In2AlGaPAs3 in Pmm2 by DFT (r2SCAN) -> cell volume per atom 24.8 A^3/atom
bulk Janus 3R-MoSSe by PET-MAD-S 1.6+D3(BJ) (machine-learned potential) -> cell volume per atom 19.2 A^3/atom
In3Ga3Sb5As in Cm by DFT (r2SCAN) -> cell volume per atom 30.8 A^3/atom
In3AlB2N6 in P31m by PET-OMAD-S (machine-learned potential) -> cell volume per atom 11.2 A^3/atom
CsHF2 in I4/mcm by DFT (LDA) -> cell volume per atom 16.5 A^3/atom
ordered PtGe0.5Si0.5 in Pmc2_1 by DFT (PBE) -> cell volume per atom 16.2 A^3/atom
TaW in Cmme by EAM (force field) -> cell volume per atom 16.8 A^3/atom
Hf6TaWC8 in I4/mmm by DFT (PBEsol) -> cell volume per atom 11.7 A^3/atom
Ba2ZrSnO6 in Fm-3m by DFT (PBEsol) -> cell volume per atom 14.3 A^3/atom
TaWMoAsP2 in Cm by DFT (LDA) -> cell volume per atom 15.0 A^3/atom
L12 Pt3Al by DFT (PBEsol) -> cell volume per atom 14.5 A^3/atom
cubic ZrOS by DFT (PBEsol) -> cell volume per atom 15.2 A^3/atom; vs measured: volume 15.40 Å³/atom (diffraction)